Calculations on rhombohedral potassium metaborate in R-3c with AM05 yield a lattice constant a of 12.786 Å and a lattice constant c of 7.471 Å. As measured, KBO2 (R-3c) has a = 12.79, c = 7.33 Å.
With MS2, we obtain for inverse spinel magnesium indium sulfide in Imma a lattice constant a of 7.644 Å, a lattice constant b of 7.574 Å and a lattice constant c of 10.702 Å.
With DFT (PBEsol), we obtain for alpha-rhodium(III) oxide a lattice constant a of 5.109 Å and a lattice constant c of 13.820 Å. When it is measured, a = 5.108, c = 13.87 Å (corundum, low-temperature modification).
With DFT (PBEsol), we obtain for Heusler TiCo<sub>2</sub>Si a lattice constant a of 5.683 Å. As measured, TiCo2Si (Fm-3m) has a = 5.743 Å.
Calculations on orthorhombic LuNiC<sub>2</sub> (lutetium nickel carbide) in Amm2 with HSE06 hybrid DFT yield a lattice constant a of 3.470 Å, a lattice constant b of 4.445 Å and a lattice constant c of 5.949 Å. In the lab, LuNiC2 (Amm2) shows a = 3.451, b = 4.479, c = 5.986 Å (single crystal, 298 K, single-crystal XRD, on the paper's own axes).
With r2SCAN+rVV10, we obtain for orthorhombic tantalum(V) nitride in Cmcm a lattice constant a of 3.867 Å, a lattice constant b of 10.242 Å and a lattice constant c of 10.273 Å. Experimentally, it has a = 3.893, b = 10.264, c = 10.264 Å (diffraction, on the paper's own axes).
With HSE06 hybrid DFT, we obtain for antifluorite lithium oxide a lattice constant a of 4.569 Å. Experiment gives it a = 4.61 Å (fluorite).
Calculations on monoclinic Sn<sub>5</sub>Cu<sub>6</sub> with AM05 yield a lattice constant a of 10.957 Å, a lattice constant b of 7.240 Å, a lattice constant c of 9.731 Å and a cell angle β of 98.52 degrees. In the lab, it shows a = 11.022, b = 7.282, c = 9.827 Å (on the paper's own axes).